DFT results

compound & symmetry & system & functional & result & measured \\
\hline
zinc-blende GaP & F-43m & - & GGA-PBEsol & Poisson's ratio (Hill average) 0.258; Vickers hardness (empirical estimate) 7.593 GPa; longitudinal speed of sound in a polycrystal 6.163 km/s; transverse speed of sound in a polycrystal 3.522 km/s; elastic Debye temperature 424.9 K & Poisson's ratio 0.31 (single crystal), Knoop hardness 9.45 GPa (25 g load, varies by ±1550 MPa with indenter orientation), longitudinal speed of sound 6.32 km/s (298 K), transverse speed of sound 3.75 km/s, Debye temperature 446 K (300 K) \\
rock-salt NaF & Fm-3m & - & PBE+D4 & Poisson's ratio (Hill average) 0.233; longitudinal speed of sound in a polycrystal 5.723 km/s; transverse speed of sound in a polycrystal 3.379 km/s; elastic Debye temperature 476.9 K & Poisson's ratio 0.234 (298.15 K), longitudinal speed of sound 5.666 km/s (isotropic speed), transverse speed of sound 3.33 km/s (isotropic speed), Debye temperature 492 K (from elastic constants at 4.2 K) \\
B20 RuSi & - & - & GGA-PBE & Poisson's ratio (Hill average) 0.291; longitudinal speed of sound in a polycrystal 6.503 km/s; transverse speed of sound in a polycrystal 3.529 km/s; elastic Debye temperature 495.1 K & - \\
cubic C & Fd-3m & - & r²SCAN+rVV10 & Poisson's ratio (Hill average) 0.072; Vickers hardness (empirical estimate) 82.83 GPa; longitudinal speed of sound in a polycrystal 18.34 km/s; transverse speed of sound in a polycrystal 12.46 km/s; elastic Debye temperature 2272 K & Poisson's ratio 0.07 (diamond, 298 K), microindentation hardness 98.655 GPa (diamond), longitudinal speed of sound 18200 m/s (diamond, natural diamond), transverse speed of sound 12.31 km/s (cubic, 298 K, quasi-isotropic), Debye temperature 1860 K (diamond, approximate value) \\
diamond-cubic Ge & Fd-3m & - & r2SCAN meta-GGA & Poisson's ratio (Hill average) 0.196; Vickers hardness (empirical estimate) 8.168 GPa; longitudinal speed of sound in a polycrystal 5.210 km/s; transverse speed of sound in a polycrystal 3.203 km/s; elastic Debye temperature 370.7 K & Poisson's ratio 0.278 (close to -s12/s11, cube-axis value), microindentation hardness 7.644 GPa, longitudinal speed of sound 5400 m/s, transverse speed of sound 3.1 km/s (293 K), Debye temperature 374 K (pure) \\
cubic O4 Si1 Zr1 & F-43m & - & DFT-LDA & Poisson's ratio (Hill average) 0.416; longitudinal speed of sound in a polycrystal 7.861 km/s; transverse speed of sound in a polycrystal 2.975 km/s; elastic Debye temperature 354.1 K & O4 Si1 Zr1 (zircon, I41/amd): Poisson's ratio 0.25 (298 K), transverse speed of sound 4.828 km/s (single crystal, 298 K, Hill average from single-crystal elastic constants, ultrasonic pulse); O4 Si1 Zr1 (zircon, metamict): longitudinal speed of sound 8.308 km/s (single crystal, 298 K, metamict (radiation-damaged), Hill average from single-crystal elastic constants, ultrasonic pulse), Debye temperature 607.5 K (single crystal, 298 K, from elastic constants, metamict (radiation-damaged), another sample, Hill average, ultrasonic pulse) \\
cubic Na-Pb compound NaPb3 & Pm-3m & - & r2SCAN meta-GGA & Poisson's ratio (Hill average) 0.349; longitudinal speed of sound in a polycrystal 2.433 km/s; transverse speed of sound in a polycrystal 1.173 km/s; elastic Debye temperature 127.5 K & - \\
cubic Cu & Fm-3m & - & GGA-PBEsol & Poisson's ratio (Hill average) 0.343; longitudinal speed of sound in a polycrystal 5.171 km/s; transverse speed of sound in a polycrystal 2.531 km/s; elastic Debye temperature 376.2 K & Poisson's ratio 0.33 (fcc, approximate), longitudinal speed of sound 5.01 km/s (298 K), transverse speed of sound 2.26 km/s (293 K, isotropic solid), Debye temperature 343 K (calorimetric, low temperature) \\
cubic potassium mercury chloride (KHgCl3) & Pm-3m & - & LAK & Poisson's ratio (Hill average) 0.371; longitudinal speed of sound in a polycrystal 3.466 km/s; transverse speed of sound in a polycrystal 1.569 km/s; elastic Debye temperature 169.1 K & - \\
B1 InN & - & - & optB86b-vdW & Poisson's ratio (Hill average) 0.254; longitudinal speed of sound in a polycrystal 6.007 km/s; transverse speed of sound in a polycrystal 3.450 km/s; elastic Debye temperature 487.6 K & InN (P63mc): Debye temperature 660 K (calorimetric, fit over narrow temperature range, heat capacity Debye fit) \\
cubic ordered Ge0.5Si0.5O2 & F-43m & - & AM05 & Poisson's ratio (Hill average) 0.363; longitudinal speed of sound in a polycrystal 8.540 km/s; transverse speed of sound in a polycrystal 3.959 km/s; elastic Debye temperature 494.4 K & - \\
cubic ordered Cd0.75Zn0.25S & P-43m & at the lattice parameters of Cd3ZnSe4 & DFT-LDA & Poisson's ratio (Hill average) 0.241; longitudinal speed of sound in a polycrystal 4.013 km/s; transverse speed of sound in a polycrystal 2.345 km/s; elastic Debye temperature 261.2 K & - \\